First-principles data

Within rev-vdW-DF2, TiSn2S3Se3 [P3m1] is found to have a volume per atom of 23.3 Å^3/atom.
Within MS2, GaBN2 [P3m1] is found to have a volume per atom of 8.8 Å^3/atom.
BaB2ZrO6 [R-3] ((0001) in-plane biaxial strain of -1%) was studied in PET-OMAD-S+D3(BJ) (machine-learned potential), where its volume per atom equals 12.7 Å^3/atom. Experimentally, unstrained BaB2ZrO6 (R3c) has a volume of 13.07 Å³/atom (diffraction).
Within SevenNet-l3i5 (machine-learned potential), Ga3PAs2 [Cm] (under uniaxial strain of +1.2% in the [001] direction) is found to have a volume per atom of 22.8 Å^3/atom.
TiW [Pm-3m] was studied in r2SCAN, where its volume per atom equals 15.9 Å^3/atom.
CrFeAs2 [P-3m1] ((0001) in-plane biaxial strain of +1%) was studied in PBE, where its volume per atom equals 15.2 Å^3/atom.
Within PBEsol, Be2CrCo [Fm-3m] is found to have a volume per atom of 9.3 Å^3/atom.
Within EAM (force field), CoPt2Ni [Pmmm] is found to have a volume per atom of 12.8 Å^3/atom.
ZnGeN2 [P-6m2] was studied in PBE+D3(BJ), where its volume per atom equals 12.9 Å^3/atom. As measured, ZnGeN2 (Pna21) has a volume of 11.40 Å³/atom (diffraction).
Within PET-OMAD-S (machine-learned potential), Ga4C [P-43m] (at a pressure of 4 GPa) is found to have a volume per atom of 14.8 Å^3/atom.
NiAs-type TiS (under uniaxial strain of +0.8% in the [0001] direction) was studied in PBEsol, where its volume per atom equals 14.3 Å^3/atom. Experimentally, unstrained TiS (P63/mmc) has a volume of 15.18 Å³/atom (diffraction).
Within PBE, Rb2Cs2PI [R-3m] is found to have a volume per atom of 56.1 Å^3/atom.
Within PBEsol, Mg6SnP [Amm2] is found to have a volume per atom of 21.6 Å^3/atom.
Within SevenNet-0 (machine-learned potential), GeSi2N4 [I-42d] is found to have a volume per atom of 10.3 Å^3/atom.
Within PBEsol, TaMo [Cmmm] is found to have a volume per atom of 16.3 Å^3/atom.
Within PBE, In2ScAlO6 [Cm] (under uniaxial strain of -3% in the [100] direction) is found to have a volume per atom of 12.2 Å^3/atom.